Task: estimate the GGA-PBEsol result for ordered SnS₀.₂Te₀.₈ (space group Imm2, #44).
Answer: formation energy -0.3 eV per atom

Q: What does HSE06 hybrid DFT give for copper sulfide (Cu₅S) (space group C2/m, #12) (remark: doubtful: it relaxed to a cell whose proportions differ from the given one's by over 8%)?
A: The volume is 13 Å³ per atom.

Task: estimate the DD-RSH-CAM result for C₆H₁₁Cl₃O₂ (space group P2₁/c, #14) (1 GPa).
Answer: calculated smallest direct gap 9.915 eV

Task: estimate the vdW-DF3-opt1 result for TeAsI (space group P3m1).
Answer: hole mass (harmonic mean over directions) 0.402 m_e, shear modulus (Hill average) 17.05 GPa, Young's modulus (Hill average) 42.38 GPa, elastic constant C11 69.90 GPa and elastic constant C12 18.37 GPa

Q: What does GGA-PBEsol give for intermetallic Fe₈Ag (space group I4/mmm, #139) (ε_biax = -1.2% in the (001) plane)?
A: The strain normal to the (001) plane is 1.972 %.

Task: estimate the GGA-PBEsol result for ordered Hf₂.₅Zr₀.₅CP (space group Amm2, #38).
Answer: volume 16 Å³ per atom

Task: estimate the DFT-LDA result for monoclinic benzene (C6H6) (space group P21/c) (at 0.5 GPa).
Answer: volume 8 Å³ per atom
Experimentally, C6H6 (P21/c) at ambient pressure has a volume of 8.51 Å³/atom (296 K, diffraction).

Q: What does GGA-PBEsol give for TlTe (space group I4/mcm) (remark: without LO-TO splitting)?
A: The highest zone-center phonon is 144 cm⁻¹.

Q: What does DSH give for C₇H₆FN₃O₄S₂ (space group P1, #1)?
A: The calculated band gap is 6.4 eV.

Q: What does r2SCAN+D3(BJ) give for Sb₂STe₂ (space group P2/m, #10) (under uniaxial strain of +2% in the [010] direction)?
A: The median energy of the optical transitions is 1.821 eV, the energy relative to the unstrained cell is 2.247 meV/atom and the uniaxial stress, positive in tension is 1.199 GPa.

Q: What does r2SCAN+rVV10 give for ZrHf3Se8 (space group R-3m)?
A: The formation energy is -1.6 eV per atom.

Task: estimate the optPBE-vdW result for Sr₄Ru₂CoNiSi₄ (space group Aem2, #39).
Answer: density of states within about 0.4 eV of the Fermi level 0.653 states/eV per atom

Q: What does HSE06 hybrid DFT give for LuSbO₄ (space group P2₁/c, #14)?
A: The calculated band gap is 4.4 eV.

Q: What does HSE06 hybrid DFT give for Al2PSb (space group P1)?
A: The volume is 25 Å³ per atom.

Q: What does GGA-PBEsol give for TaMoCo5Pt (space group P1)?
A: The volume is 12 Å³ per atom.

Q: What does r2SCAN meta-GGA give for Ga2O3 (space group C2/m)?
A: The hole mass (harmonic mean over directions) is 2.858 m_e.